Simulation summary

- ordered Mo$_{0.5}$W$_{2.5}$Ir$_2$Ni (Cm, monoclinic): r2SCAN meta-GGA density of states within about 0.4 eV of the Fermi level 0.714 states/eV per atom
- Ru$_5$Ni$_2$Si$_4$ (P3m1, trigonal): DFT (PBEsol) density of states within about 0.4 eV of the Fermi level 0.674 states/eV per atom
- ordered CdHf$_{0.5}$Zr$_{0.5}$N$_2$ (Cmmm, orthorhombic): HSE06 hybrid DFT density of states within about 0.4 eV of the Fermi level 0.187 states/eV per atom
- ordered Ba$_{0.5}$Sr$_{0.5}$RuO$_3$ (P6$_3$/mmc, hexagonal), 4 GPa: r2SCAN meta-GGA density of states within about 0.4 eV of the Fermi level 0.564 states/eV per atom
- WO2 (Pbcn), on the lattice of TiO2: LAK density of states within about 0.4 eV of the Fermi level 0.262 states/eV per atom
- Zr$_3$PtPdNiAl$_3$ (P-6, hexagonal): r2SCAN meta-GGA density of states within about 0.4 eV of the Fermi level 0.430 states/eV per atom
- VAu$_4$ (I4/m, tetragonal), up-up-down magnetic order: r2SCAN meta-GGA density of states within about 0.4 eV of the Fermi level 0.540 states/eV per atom, spin polarisation near the Fermi level 20.55 %, largest spin moment on one atom 2.278 μB; vs measured: VAu4 (I4/m): ordered moment = 1 μB (for V, pulsed-field magnetization)
- RuFeCoGa (P4$_2$/mmc, tetragonal): r2SCAN meta-GGA density of states within about 0.4 eV of the Fermi level 0.587 states/eV per atom, spin polarisation near the Fermi level -24.20 %, largest spin moment on one atom 3.040 μB, energy relative to the F-43m order -6.486 meV/atom
- TaTcIrAl (P-43m, cubic): optB88-vdW density of states within about 0.4 eV of the Fermi level 0.263 states/eV per atom
- Rh$_4$PtNi (Pm, monoclinic): HSEsol density of states within about 0.4 eV of the Fermi level 0.479 states/eV per atom, spin polarisation near the Fermi level -41.74 %, largest spin moment on one atom 1.494 μB
- La$_6$As$_2$SbBi$_3$ (C2/m, monoclinic), +1% (010) biaxial strain: optB88-vdW density of states within about 0.4 eV of the Fermi level 0.220 states/eV per atom
- Sr$_3$RuFe$_2$O$_9$ (P-3m1, trigonal), -1% (11-20) biaxial strain: r2SCAN meta-GGA density of states within about 0.4 eV of the Fermi level 0.191 states/eV per atom, spin polarisation near the Fermi level 3.01 %, largest spin moment on one atom 3.518 μB, energy relative to the unstrained cell 2.400 meV/atom, mean in-plane stress, positive in tension -3.118 GPa
- TaRu5CoAl5 (I-4m2): HSE06 hybrid DFT density of states within about 0.4 eV of the Fermi level 0.320 states/eV per atom
- C4H2N2S4 (P21/c), at 4.5 GPa: rVV10 density of states within about 0.4 eV of the Fermi level 0.280 states/eV per atom
- Mn$_3$Pt (P-4m2, tetragonal): DFT-LDA density of states within about 0.4 eV of the Fermi level 1.238 states/eV per atom, largest spin moment on one atom 1.949 μB; vs measured: Mn3Pt (Pm-3m): ordered moment = 3 μB (for Mn, 77 K, neutron powder diffraction)
- W$_3$Hf$_2$Ta$_3$C$_8$ (P2/m, monoclinic): vdW-DF2 density of states within about 0.4 eV of the Fermi level 0.314 states/eV per atom
- Hf$_3$Co$_4$Ge$_4$ (Immm, orthorhombic): DFT (PBEsol) density of states within about 0.4 eV of the Fermi level 0.691 states/eV per atom
- BaAgNiAl$_5$ (C2/m, monoclinic): DFT (PBEsol) density of states within about 0.4 eV of the Fermi level 0.324 states/eV per atom, energy relative to the Imm2 order -9.043 meV/atom
- MoSn$_4$S$_{10}$ (P-3m1, trigonal): rMS-RPBEl density of states within about 0.4 eV of the Fermi level 0.176 states/eV per atom
- NbW3Se7Te (P3m1), +1.5% uniaxial strain along [1-100]: r2SCAN meta-GGA density of states within about 0.4 eV of the Fermi level 0.247 states/eV per atom
- TaNb$_6$WC$_4$ (P3m1, trigonal), +1% (0001) biaxial strain: r2SCAN+SOC density of states within about 0.4 eV of the Fermi level 0.384 states/eV per atom
- Cu$_3$AsS$_3$Se (Cm, monoclinic): DFT (PBEsol) density of states within about 0.4 eV of the Fermi level 0.324 states/eV per atom
- ordered NbMoS$_{2.5}$Se$_{1.5}$ (P3m1, trigonal), 3 GPa: r2SCAN+D3(BJ) density of states within about 0.4 eV of the Fermi level 0.475 states/eV per atom
- CrAu$_5$ (C2/m, monoclinic), uniaxial strain ε = +2% along [001]: DFT (PBEsol) density of states within about 0.4 eV of the Fermi level 0.437 states/eV per atom, largest spin moment on one atom 3.540 μB, energy relative to the unstrained cell 2.396 meV/atom, uniaxial stress, positive in tension 2.411 GPa
- ordered CaMg$_{0.25}$Zn$_{0.75}$Ge (Imm2, orthorhombic): DFT (PBEsol) density of states within about 0.4 eV of the Fermi level 0.198 states/eV per atom
- Y5HfN6 (C2/m), at 15 GPa: HSE06 hybrid DFT density of states within about 0.4 eV of the Fermi level 0.102 states/eV per atom
- Mg4La4BiSb3O2 (Amm2): r2SCAN+D3(BJ)-ATM density of states within about 0.4 eV of the Fermi level 0.434 states/eV per atom
- TaWNb$_2$Si$_4$As$_4$ (I4mm, tetragonal): r2SCAN meta-GGA density of states within about 0.4 eV of the Fermi level 0.258 states/eV per atom, shear modulus (Hill average) 115.2 GPa, Young's modulus (Hill average) 281.8 GPa, elastic constant C11 352.4 GPa, elastic constant C12 58.88 GPa, elastic constant C13 91.17 GPa
- Ta$_6$W$_5$Nb (Immm, orthorhombic), -1% (001) biaxial strain: DFT (PBEsol) density of states within about 0.4 eV of the Fermi level 0.826 states/eV per atom, energy relative to the unstrained cell 3.527 meV/atom, mean in-plane stress, positive in tension -3.429 GPa
- W$_6$CoPtNi$_4$ (Amm2, orthorhombic), -1.5% (100) biaxial strain: r2SCAN meta-GGA density of states within about 0.4 eV of the Fermi level 0.739 states/eV per atom, energy relative to the unstrained cell 12.10 meV/atom, mean in-plane stress, positive in tension -9.807 GPa
- Zr2Nb2AlGa (P4/nmm): r2SCAN meta-GGA density of states within about 0.4 eV of the Fermi level 0.811 states/eV per atom
- ordered Sr$_{0.5}$Ca$_{0.5}$Co$_4$Sn$_2$ (I422, tetragonal): r2SCAN meta-GGA density of states within about 0.4 eV of the Fermi level 0.756 states/eV per atom, spin polarisation near the Fermi level -52.14 %, largest spin moment on one atom 1.766 μB